DFT results

At the r2SCAN level, monoclinic CrAsS₄ in C2/m (starting from the C2 structure) shows a largest atomic spin magnetic moment of 2.823 Bohr magnetons.

At the PBEsol level, CrRuIrGa in R3m (+1% uniaxial strain along [1-100]) (remark: doubtful: the result may have an error that comes from the set-up or the analysis) shows a largest atomic spin magnetic moment of 2.174 Bohr magnetons.

At the HSE06 level, Ba3ScCo2O9 in P-3m1 (remark: doubtful: the run may have ended in a false, metastable or unconverged electronic or spin state) shows a largest atomic spin magnetic moment of 1.227 Bohr magnetons.

At the WC level, cubic MoNbBa₂O₆ in Fm3̄m (pressurized to 20 GPa) (remark: not the ground state) shows a largest atomic spin magnetic moment of 0.000 Bohr magnetons.

According to LAK, Fe2O3 in Ia-3 has a largest atomic spin magnetic moment of 4.213 Bohr magnetons. In experiments on it, the ordered moment is 4.02 μB (for Fe, 10 K, neutron powder diffraction).

According to r2SCAN, monoclinic Cu₂UP₂O₁₀ in C2/m (under biaxial strain of +3% in the (010) plane, other dimensions fixed) has a largest atomic spin magnetic moment of 0.708 Bohr magnetons, an E(ε) − E(0) of 14.17 meV per atom and an average in-plane stress (tensile positive) of 5.428 GPa.

At the LDA level, monoclinic cobalt niobate in C2/m shows a largest atomic spin magnetic moment of 2.550 Bohr magnetons.

At the r2SCAN level, tetragonal MnCs₂F₅ in P4/mmm (under biaxial strain of +1.5% in the (001) plane, other dimensions fixed) (remark: not the ground state) shows a largest atomic spin magnetic moment of 3.303 Bohr magnetons.

According to BEEF-vdW, BaCoSeSO8 in Cm (spins up-up-down) has a largest atomic spin magnetic moment of 2.620 Bohr magnetons.

According to HSE06, monoclinic TiTa₂O₆ in C2/m (ordered C2/m structure with 33% unlike-atom pairs) has a largest atomic spin magnetic moment of 0.826 Bohr magnetons.

At the PBEsol+U level, rhombohedral FeIn₂BiO₆ in R3 (remark: not the ground state) shows a largest atomic spin magnetic moment of 4.135 Bohr magnetons.

At the r2SCANh level, monoclinic CdMnMg₂SeTe₃ in Pm (remark: not the ground state) shows a largest atomic spin magnetic moment of 4.485 Bohr magnetons.

According to TASK, trigonal cesium hexafluoromanganate(IV) in P3̄m1 has a largest atomic spin magnetic moment of 2.976 Bohr magnetons.

According to PBEsol, IrF4 in Fdd2 (at 2.5 GPa) (remark: doubtful: differences from other cells or methods may come from unequal k-meshes, smearings or other settings) has a largest atomic spin magnetic moment of 0.439 Bohr magnetons.

According to M11, monoclinic MnS₆F₂ in C2/m has a largest atomic spin magnetic moment of 4.787 Bohr magnetons.

At the r2SCAN level, rhombohedral MoCsBr₆ in R3̄m shows a largest atomic spin magnetic moment of 0.944 Bohr magnetons.

At the PBEsol+U level, cubic cesium nickel trifluoride in Pm3̄m (remark: not the ground state) shows a largest atomic spin magnetic moment of 1.897 Bohr magnetons. In experiments on CsNiF3 (P63/mmc), the ordered moment is 2.26 μB (for Ni, neutron diffraction).

According to r2SCAN, BaCaMnO4 in I4mm has a largest atomic spin magnetic moment of 2.559 Bohr magnetons.

At the HSE06 level, HfTiVTe6 in P3m1 shows a largest atomic spin magnetic moment of 1.745 Bohr magnetons.

At the M06-SX level, V2Sn3Se10 in P-3m1 shows a largest atomic spin magnetic moment of 1.528 Bohr magnetons.

According to B3LYP, orthorhombic FeNaRb₂Br₆ in Immm (120° spiral spin structure) has a largest atomic spin magnetic moment of 3.932 Bohr magnetons and a relative energy ΔE (FM start = 0) of -11.60 meV per Fe atom.

According to HSE06, BaCrS2 in P4/nmm (-3% biaxial strain in the (001) plane) has a largest atomic spin magnetic moment of 3.534 Bohr magnetons.

According to HSE06, SmGd2AlN in P4/mmm has a largest atomic spin magnetic moment of 6.980 Bohr magnetons.

According to r2SCAN, Rb3RuH6 in Fm-3m (at 3 GPa) has a largest atomic spin magnetic moment of 0.958 Bohr magnetons.

At the r2SCAN level, rhombohedral ZrNiO₃ in R3̄ shows a largest atomic spin magnetic moment of 1.687 Bohr magnetons.

At the r2SCAN level, trigonal Fe₂YO₆ in P3̄1m shows a largest atomic spin magnetic moment of 2.062 Bohr magnetons.

According to PBEsol, fergusonite dysprosium niobate has a largest atomic spin magnetic moment of 4.860 Bohr magnetons.

According to r2SCAN, AgNi2IO6 in R3 (-2% biaxial strain in the (0001) plane) (remark: not the ground state) has a largest atomic spin magnetic moment of 1.694 Bohr magnetons, an E(ε) − E(0) of 7.961 meV per atom and an average in-plane stress (tensile positive) of -5.606 GPa.

According to HSE12s, tetragonal Ni₂SSe in P4̄m2 (same cell size and shape as Pt₂SSe) (remark: doubtful) has a largest atomic spin magnetic moment of 0.011 Bohr magnetons.

At the LDA level, monoclinic Ti₂CrTe₄ in C2/m (120° spiral spin structure) shows a largest atomic spin magnetic moment of 2.550 Bohr magnetons and a ΔE relative to the FM-initialised state of 33.85 meV per Cr atom.

According to HLE17, RbRuO2 in C2/c (at 1.5 GPa) has a largest atomic spin magnetic moment of 0.701 Bohr magnetons.

According to HSE06, Rb2ReCl6 in Fm-3m has a largest atomic spin magnetic moment of 2.616 Bohr magnetons.